Hf2TiSe4Te2 in P3m1, No. 156, tellurium-site bromine (next to 3 Hf), 25% Br doping / PBE+D3(BJ) (remark: doubtful) / density of states within about 0.4 eV of the Fermi level 0.320 states/eV per atom
Zr3Ta2C5 in C2/m, No. 12, neutral zirconium-site vacancy (site 2 of 2), 30-atom supercell / r2SCAN+SOC / density of states within about 0.4 eV of the Fermi level 0.181 states/eV per atom
HfTaNbC3 in Imm2, neutral Nb-on-Hf antisite, 30-atom cell / r2SCAN meta-GGA / density of states within about 0.4 eV of the Fermi level 0.286 states/eV per atom
Y2Sc2Si3 in P-6m2 / DFT (PBEsol) / density of states within about 0.4 eV of the Fermi level 0.551 states/eV per atom
BaCaTiNbO6 in P4mm, No. 99 / RPBE / density of states within about 0.4 eV of the Fermi level 0.214 states/eV per atom
RuWO5 in Amm2, F substituting for O (next to 2 Ru and 1 W), 10% F / r2SCAN meta-GGA / density of states within about 0.4 eV of the Fermi level 0.210 states/eV per atom
Zr3TiN4 in Pmmm, No. 47, neutral hydrogen at an interstitial site, 32-atom supercell / DFT-LDA / density of states within about 0.4 eV of the Fermi level 0.353 states/eV per atom
MoAlB MAB phase, neutral aluminum-on-boron antisite, 30-atom supercell / DFT (PBE) / density of states within about 0.4 eV of the Fermi level 0.221 states/eV per atom
WRu3O8 in Pmmm, No. 47, neutral oxygen-site vacancy (site 2 of 4), 24-atom supercell / optB86b-vdW (remark: doubtful: the cells may differ in a second way, such as a distortion that only some of them made, so their differences needn't come from the stated change) / density of states within about 0.4 eV of the Fermi level 0.744 states/eV per atom
Pt3Zn3Al2 in Pm, No. 6 / AM05 / density of states within about 0.4 eV of the Fermi level 0.288 states/eV per atom
SnGeSi in P3m1, No. 156, tin-site gallium (next to 4 Si), substitution level 1/8 / TPSS / density of states within about 0.4 eV of the Fermi level 0.123 states/eV per atom
CdGeFe4O8 in F-43m, No. 216 / DFT-LDA / density of states within about 0.4 eV of the Fermi level 0.811 states/eV per atom / spin polarisation near the Fermi level -17.52 % / largest spin moment on one atom 3.590 μB
AlCu in P63/mmc, Au substituting for Cu, 1 in 18 / DFT (PBE) (remark: doubtful) / density of states within about 0.4 eV of the Fermi level 0.234 states/eV per atom
Pt2Mo-type VNi2 in Immm / DFT-LDA / density of states within about 0.4 eV of the Fermi level 0.875 states/eV per atom
Ta6GeSi in Pm-3, No. 200 / DFT-LDA / density of states within about 0.4 eV of the Fermi level 0.965 states/eV per atom
LaAuAl3 in I4mm, No. 107 / r2SCAN meta-GGA / density of states within about 0.4 eV of the Fermi level 0.257 states/eV per atom
PdCu3 in P4/mmm, No. 123, neutral palladium-on-copper antisite (site 2 of 2), -2% biaxial strain in the (001) plane, 32-atom supercell / r2SCAN+rVV10 / density of states within about 0.4 eV of the Fermi level 0.338 states/eV per atom
C15 TaV2 in Fd-3m, No. 227, neutral nitrogen at an interstitial site, 24-atom supercell / DFT (PBE) (remark: doubtful) / density of states within about 0.4 eV of the Fermi level 0.766 states/eV per atom
C14 Laves phase TiFe2 in P6_3/mmc, No. 194 / RPBE (remark: doubtful) / density of states within about 0.4 eV of the Fermi level 1.111 states/eV per atom / spin polarisation near the Fermi level -8.25 % / largest spin moment on one atom 1.536 μB; vs experiment: ordered moment = 1.4 μB (for Fe, the largest, on the 6h site, at 4 K)
WSiC2 in P3m1, No. 156, neutral silicon-site vacancy (site 1 of 2), 32-atom supercell / DFT (PBEsol) / density of states within about 0.4 eV of the Fermi level 0.389 states/eV per atom
Hf2ZrSe5Te in P3m1, No. 156, tellurium-site antimony, substitution level 1/4 / rev-vdW-DF2 / density of states within about 0.4 eV of the Fermi level 0.194 states/eV per atom
hcp Au in P6_3/mmc, No. 194, cadmium on a lattice site, substitution level 1/36 / DFT (PBE) (remark: doubtful) / density of states within about 0.4 eV of the Fermi level 0.306 states/eV per atom
NbTi3Si4 in Pmmm, neutral Si vacancy (site 2 of 2), 32-atom cell / DFT (PBEsol) / density of states within about 0.4 eV of the Fermi level 0.637 states/eV per atom
HfZrSe3Te in P2_1/m, No. 11 / optB88-vdW / density of states within about 0.4 eV of the Fermi level 0.181 states/eV per atom
Hf2ZrC2N in P2/m, No. 10 / PW91 / density of states within about 0.4 eV of the Fermi level 0.191 states/eV per atom
cubic Nb3Sn / r2SCAN meta-GGA / density of states within about 0.4 eV of the Fermi level 1.095 states/eV per atom
cubic Laves phase Be2Cu / r2SCAN meta-GGA / density of states within about 0.4 eV of the Fermi level 0.177 states/eV per atom
Ti3C2Ge in P6_3/mmc, No. 194, titanium-site zirconium (3-fold site), 16.7% Zr doping / r2SCAN meta-GGA / density of states within about 0.4 eV of the Fermi level 0.298 states/eV per atom
LiFeP in P4/nmm, No. 129, iron-site nickel, substitution level 1/8 / revTPSS / density of states within about 0.4 eV of the Fermi level 0.368 states/eV per atom
Cr2MoSi in Ama2, No. 40 / DFT-LDA / density of states within about 0.4 eV of the Fermi level 0.684 states/eV per atom
A15 Nb3Ga in Pm-3n, No. 223, gallium-site indium, substitution level 1/8 / r2SCAN meta-GGA / density of states within about 0.4 eV of the Fermi level 1.140 states/eV per atom
Zr2CN in P4/mmm, No. 123 / DFT (PBE) / density of states within about 0.4 eV of the Fermi level 0.235 states/eV per atom